DFT results

(11$\bar{2}$0) trigonal AlGa$_2$P$_3$ surface [P3m1], 7.7 Å thick film by DFT (LDA) -> ionization potential 5.65 eV
ordered GeTe$_{0.25}$Se$_{0.75}$, freestanding sheet by HSE06@PBE -> calculated band gap 1.44 eV
CrB-type CaSi [Cmcm] by PET-OMat-S (machine-learned potential) -> energy of formation -0.54 eV per atom [experiment: formation enthalpy = -99.21 kJ/mol (powder, 298 K, Knudsen effusion mass spectrometry and microbalance)]
(001) monoclinic SeTe$_{11}$ surface [C2], 11.8 Å thick film by DFT-PBEsol -> surface energy 0.41 J/m²
trigonal CdSeTe$_2$Zn$_2$ [P3m1] by DFT-PBE -> volume 29.6 Å³ per atom
MgCdIn4O8 [F-43m], neutral O vacancy (next to 1 Cd and 3 In), 28-atom cell, from the pure elements by DFT-PBEsol -> defect formation energy 3.65 eV
tetragonal zinc monosulfide [P4$_2$/mnm] by DFT-PBEsol -> volume 20.2 Å³ per atom [experiment: ZnS (P63mc): volume = 19.81 Å³/atom (diffraction)]
rhombohedral ordered Sn$_{0.5}$Ge$_{0.5}$InO$_3$ [R3] by LAK (remark: doubtful: it includes the strain energy of another functional's geometry) -> energy of formation -1.70 eV per atom